Simulation summary

With hybrid DFT (HSE06), we obtain for wurtzite ZnTe (P63mc) (+0.75% uniaxial strain along [11-20]) a calculated electronic band gap of 2.22 eV. Experiment gives ZnTe (P63mc) a band gap of 2.3 eV (nanostructure, micro-photoluminescence of single nanowires at room temperature).
With HSE12+SOC, we obtain for InGaS₃ (Cmc2₁) (under biaxial strain of -1.5% in the (010) plane) a calculated electronic band gap of 3.31 eV. Experimentally, unstrained InGaS3 (P61) has a band gap of 2.73 eV (imaging spectroscopic ellipsometry).
Calculations on Al2CS (I-42d) with evGW0@r2SCAN yield a calculated electronic band gap of 2.73 eV.
Calculations on K₂PtP₂ (Cmcm) with optPBE-vdW yield a calculated electronic band gap of 0.66 eV.
With DFT (r2SCAN), we obtain for MgTe (P4₂/mnm) (at 4 GPa) a calculated electronic band gap of 1.00 eV. In experiments on MgTe (phase not stated) at ambient pressure, the band gap is 3.49 eV.
With hybrid DFT (HSE06), we obtain for In4Ga2P3Sb3 (Pmm2) a calculated electronic band gap of 0.40 eV.
Calculations on Sc₂InGaO₆ (P3̄m1) (-1% [0001] uniaxial strain) with DFT-LDA yield a calculated electronic band gap of 2.06 eV.
Calculations on Zn2Ga3ScO8 (R-3m) with hybrid DFT (HSE06) yield a calculated electronic band gap of 4.41 eV.
With hybrid DFT (HSE06), we obtain for ZnTa₂O₆ (C2/m) (at the lattice parameters of CdTa₂O₆) a calculated electronic band gap of 5.48 eV. When unstrained ZnTa2O6 (Pbcn) is measured, the band gap is 4.36 eV.
With DFT (PBEsol), we obtain for LuVSe₄ (I4₁/a) a calculated electronic band gap of 0.00 eV.
With optB88-vdW, we obtain for Ga₅N₄Sb (Imm2) a calculated electronic band gap of 0.00 eV.
With mBEEF, we obtain for ZrNbRu (I4mm) a calculated electronic band gap of 0.00 eV.
Calculations on Ba₃Ca₃Bi₂SbH₃ (R32) (at 4 GPa) with HSE03 yield a calculated electronic band gap of 0.86 eV.
With hybrid DFT (HSE06), we obtain for KBaSrO₆I (R3) a calculated electronic band gap of 4.02 eV.
With hybrid DFT (HSE06), we obtain for orthorhombic MoB (under biaxial strain of +0.8% in the (001) plane) a calculated electronic band gap of 0.00 eV. As measured, unstrained MoB (β, Cmcm) has a band gap of 0 eV (metallic, no gap).
Calculations on ordered Si₀.₅Sn₀.₅O₂ (Cmmm) with HLE17 yield a calculated electronic band gap of 2.57 eV.
Calculations on Sr₃Mg₃N₂Sb₂ (Fmmm) with hybrid DFT (HSE06) yield a calculated electronic band gap of 0.00 eV.
Calculations on Sn₃Hg₂PbS₆ (P3̄1m) with DFT (PBEsol) yield a calculated electronic band gap of 0.00 eV.
With AM05, we obtain for Y₂InP (R3̄m) a calculated electronic band gap of 0.00 eV.
Calculations on BNbO₄ (F4̄3m) with hybrid DFT (HSE06) yield a calculated electronic band gap of 6.07 eV.
With r2SCANh, we obtain for AlN (Fm-3m) (at 10 GPa) (remark: doubtful: the step to a band edge, which was taken from another method's bands, may not hold here) a calculated electronic band gap of 6.66 eV. Measurements on AlN (hexagonal, P63mc) at ambient pressure find a band gap of 6.0 eV.
With GLLB-SC, we obtain for Zn₂Cd₂SSe₂Te (Cm) a calculated electronic band gap of 1.14 eV.
Calculations on A15 V₃Au (ε_biax = +2.4% in the (001) plane, all other strains zero) with hybrid DFT (HSE06) yield a calculated electronic band gap of 0.00 eV. In the lab, unstrained V3Au (A15, Pm-3n) shows a band gap of 0 eV (a metal, no gap).
With hybrid DFT (HSE06), we obtain for ZrTiMo₂Si₂ (P4mm) a calculated electronic band gap of 0.00 eV.